First-principles data

| Compound | Space group | System | Method | Remark | Result | experiment |
|---|---|---|---|---|---|---|
| Co2PtNiCu4 | P3m1 | (11-20) surface, 5.1 Å film | r²SCAN | - | average nearest-neighbor distance ⟨dNN⟩ 2.406 Å; separation of the film's two opposite outermost atomic planes 4.199 Å; closest atom–atom distance 2.303 Å | - |
| O6UV2 | P-31m, #162 | - | PBEsol+U | doubtful | DOS within ~0.4 eV of EF 0.531 states/eV per atom; electron spin polarization in an energy window around EF 95.06 % | - |
| Co7Si2Y3 | C2/m, #12 | - | r²SCAN | - | DOS within ~0.4 eV of EF 0.696 states/eV per atom; electron spin polarization in an energy window around EF -30.25 %; largest atomic spin magnetic moment 1.762 Bohr magnetons | - |
| O5TiW | Cm, #8 | (010) facet, 7.6 Å film | HSE | - | theoretical energy gap 3.79 eV | - |
| Ag5Se | P-62m, #189 | (10-10) facet, 8.7 Å film | HSE | - | theoretical energy gap 0.00 eV | - |
| Au2Se4SiSr | I222, #23 | - | HSE | - | cell volume per atom 27.4 A^3/atom | - |
| Al3MnNi2 | - | (110) surface slab, about 8 Å thick, with In for the outermost Al | GGA-PBEsol | - | DOS within ~0.2 eV of EF 0.504 states/eV per atom; electron spin polarization in an energy window around EF -3.31 %; largest atomic spin magnetic moment 2.765 Bohr magnetons | - |
| W2RuIr4Cu | P3m1 | (11-20) surface, 5.5 Å film | r²SCAN+SOC | - | work function Φ 4.72 eV | - |
| AsBiK5Rb | P-6m2, #187 | - | SCAN+rVV10 | - | cell volume per atom 41.7 A^3/atom | - |
| gamma′-tetracobalt nitride | - | - | GGA-PBEsol | - | DOS within ~0.4 eV of EF 1.208 states/eV per atom; electron spin polarization in an energy window around EF -70.56 %; largest atomic spin magnetic moment 1.926 Bohr magnetons | Co4N (Pm-3m): ordered moment = 1.43 μB (film, for Co, 300 K, XMCD) |
| Zn7S4Se3 | Cm | neutral Se vacancy (site 3 of 3), 28-atom cell | r²SCAN | - | theoretical largest Eg near the Fermi energy 1.879 eV; theoretical E_LUMO − E_HOMO 1.879 eV | - |
| B2ErFe2 | I4/mmm, #139 | - | TM | - | theoretical energy gap 0.00 eV | - |
| CdHgMgS4Zn | C2, #5 | - | PET-OMAD-S (machine-learned potential) | - | cell volume per atom 22.8 A^3/atom | - |
| CuPt-ordered AsGa2P | - | (11-20) facet, 5.9 Å film | HSEsol | - | theoretical energy gap 0.91 eV | bulk AsGa2P (alloy, F-43m): band gap = 2.0 eV (300 K) |
| Ga4Mn5V | P4/mmm, #123 | - | PET-OMat-S (machine-learned potential) | without LO-TO splitting | highest phonon wavenumber at q = 0 (without LO–TO splitting) 271 cm-1 | - |
| Ir3Ru2Zn | P4/mmm, #123 | (110) facet, 7.6 Å film | r²SCAN+SOC | - | work function Φ 5.15 eV | - |